KCdAs [P4/nmm] / r2SCAN meta-GGA / calculated least direct gap 0.66 eV
CuPt-ordered InGaAs2 [R3m] / HSE06 hybrid DFT / calculated least direct gap 0.41 eV / density 5.40 g/cm³ / energy above competing phases 31 meV/atom; vs experimental value: Ga0.5In0.5As (alloy, F-43m): band gap 0.72 eV (polycrystal, 300 K, direct, n = 5e16 to 2.5e18 cm-3, photoconductivity)
Li4P2S6 [P-31m] / HSE06 hybrid DFT / calculated least direct gap 3.69 eV / density 2.23 g/cm³; vs experimental value: Li4P2S6 (trigonal P321): band gap 3.74 eV (powder, diffuse reflectance spectroscopy)
AgPbSI [P3m1] / r2SCAN meta-GGA / calculated least direct gap 1.71 eV
orthorhombic SiS2 [Ibam] / HSE06 hybrid DFT / calculated least direct gap 4.36 eV
CsBrF4 [I4/mcm] / HSE06 hybrid DFT / calculated least direct gap 5.50 eV / density 3.44 g/cm³
Na2As2SeS3 [P1] / HSE06 hybrid DFT / calculated least direct gap 1.88 eV
FrRbO [F-43m] / r2SCANh / calculated least direct gap 2.86 eV / density 6.08 g/cm³
LiZnP [F-43m] / HSE06 hybrid DFT / calculated least direct gap 2.65 eV
K2NaAlH6 [Fm-3m] / HSE06+D3 / calculated least direct gap 4.24 eV / density 1.83 g/cm³ / energy above competing phases -52 meV/atom
NaVN2 [P4/nmm] / HSE06 hybrid DFT / calculated least direct gap 0.82 eV
BaAu2Se2 [I41/amd] / HSE06 hybrid DFT / calculated least direct gap 2.32 eV